Computed values

Crystal & Symmetry & System & Method & Remark & Result & lab value \\
\hline
BeCdSe2 & Cm, #8 & - & PBEsol & without LO-TO splitting & highest optical phonon frequency at Γ 501 cm-1 & - \\
Zn3GaAlS6 & R3m, #160 & - & MACE-MPA-0 (machine-learned potential) & - & single-crystal elastic constant C44 23.64 GPa; Poisson's ratio (Voigt–Reuss–Hill average) 0.321; longitudinal sound speed in the polycrystalline material 5.386 km/s; transverse wave speed cT in a polycrystalline solid 2.766 km/s; θD from elastic constants 339.4 K & - \\
AgSnSb & F-43m & - & OFR2 & - & formation enthalpy 0.09 eV per atom & - \\
TaNb3C2P2 & P3m1 & - & LDA & - & electronic DOS in a window of about ±0.2 eV centered on the Fermi energy 0.332 states/eV per atom & - \\
CaMgBiH & P4/nmm & - & PBEsol & - & modulus of rigidity (Hill average) 26.35 GPa; E_VRH 64.69 GPa; single-crystal elastic constant C11 83.81 GPa; single-crystal elastic constant C12 18.34 GPa; single-crystal elastic constant C13 22.61 GPa; single-crystal elastic constant C33 63.41 GPa & - \\
Ti3Mn2Fe & P4/mmm, #123 & +3% (001) biaxial strain & PBEsol+DMFT & - & computed VBM–CBM gap 0.00 eV & - \\
Lu2BiAsO8 & C2, #5 & +2.4% biaxial (001) strain at constant perpendicular cell length & r²SCAN & - & energy relative to the unstrained structure 13.87 meV atom⁻¹; average in-plane stress (σxx + σyy)/2 (tensile > 0) 7.192 GPa & - \\
L12 FePd3 & Pm-3m & +3% biaxial strain in the (110) plane & r²SCAN & - & volume per atom 14.9 Å³ per atom & - \\
B2 NiAl & - & - & HSEsol & without LO-TO splitting & highest optical phonon frequency at Γ 301 cm-1 & - \\
RuPt5 & Cmmm & - & LDA & - & electronic DOS in a window of about ±0.2 eV centered on the Fermi energy 1.581 states/eV per atom & - \\
Na2CdF6 & Fm-3m, #225 & - & HSE06 & without LO-TO splitting & highest optical phonon frequency at Γ 510 cm-1 & - \\
LiRuAs2O6 & R3, #146 & - & PBEsol & not the ground state; doubtful & c-axis length 14.78 Å; mean bond length between the As site and its 6 nearest neighbours 2.300 Å & - \\
LaCo2BGe & I4mm, #107 & - & r²SCAN & - & formation enthalpy -0.43 eV per atom & - \\
RuNiCuAl3 & P4mm, #99 & - & MACE-MPA-0 (machine-learned potential) & - & formation enthalpy -0.55 eV per atom & - \\
Hf3Sb & Pm-3n, #223 & - & OFR2 & - & electronic DOS in a window of about ±0.2 eV centered on the Fermi energy 1.152 states/eV per atom & - \\
HgCPN & P2_1/m, #11 & - & r2SCAN+rVV10 & - & average electron effective mass 0.85 m_e & - \\
PbZn3SSe3 & Pmm2 & - & PBEsol & - & volume per atom 24.7 Å³ per atom & - \\
Au6SnSb & Fm-3m, #225 & - & PBEsol & - & Poisson's ratio (Voigt–Reuss–Hill average) 0.478; longitudinal sound speed in the polycrystalline material 2.965 km/s; transverse wave speed cT in a polycrystalline solid 0.611 km/s; θD from elastic constants 78.34 K & - \\
Mg2PtSi & P6_3/mmc, #194 & in the unit cell of Mg2PtAl & r²SCAN & - & basal-plane resistivity due to electron-phonon scattering at 300 K 10.72 uOhm cm; c-axis resistivity due to electron-phonon scattering at 300 K 83.92 uOhm cm; λep 0.295; conduction-electron mean free path at 300 K 14.95 nm & - \\
Al4CO4 & Cmc2_1, #36 & under uniaxial strain of +1% in the [010] direction & r2SCAN+D3(BJ)-ATM & - & volume per atom 12.4 Å³ per atom & unstrained Al4CO4 (Cmc21): volume = 12.46 Å³/atom (diffraction) \\
ordered CdS0.6Te0.4 & I-4m2, #119 & under uniaxial strain of -2.25% in the [001] direction & revPBE0 & - & computed min. direct gap 2.157 eV & - \\
V3Te2 & I4/mmm & - & SCAN+rVV10 & - & electronic DOS in a window of about ±0.2 eV centered on the Fermi energy 0.720 states/eV per atom & - \\
Ti3MoCuNi & I4/mmm & +2% biaxial strain in the (110) plane & CHGNet 0.3.0 (machine-learned potential) & - & volume per atom 14.8 Å³ per atom & - \\
Sr6AlFeO2 & Fm-3m, #225 & - & MACE-MPA-0 (machine-learned potential) & - & min. optical phonon freq. at Γ (imag. as negative) -32.58 cm-1 & - \\
Au3NbSe2STe & Cm, #8 & - & WC & doubtful: it includes the strain energy of another functional's geometry & formation enthalpy -0.29 eV per atom & - \\
Be2Al2Si2P3N3 & P1, #1 & - & PBEsol & - & average electron effective mass 0.44 m_e & - \\
HfTi2O & Cmmm, #65 & - & PBEsol & - & intrinsic resistivity at 300 K 23.2 uOhm cm & - \\
LaBiO2Te & I4mm, #107 & in the unit cell of LaYO2Te & sX-LDA & - & computed VBM–CBM gap 1.44 eV & - \\
AsPO4 & Cmcm, #63 & - & DD-RSH-CAM & - & computed VBM–CBM gap 6.90 eV & - \\
ordered In0.25Al0.75As0.5Sb0.5 & R3m, #160 & 3 GPa & PBEsol & - & computed VBM–CBM gap 0.56 eV & - \\
ordered In0.25Ga0.25Al0.5P0.5Sb0.5 & P2, #3 & - & LDA & doubtful: it includes the strain energy of another functional's geometry & formation enthalpy -0.21 eV per atom & - \\
V2CoSi2 & Immm, #71 & - & PBEsol & - & formation enthalpy -0.54 eV per atom & - \\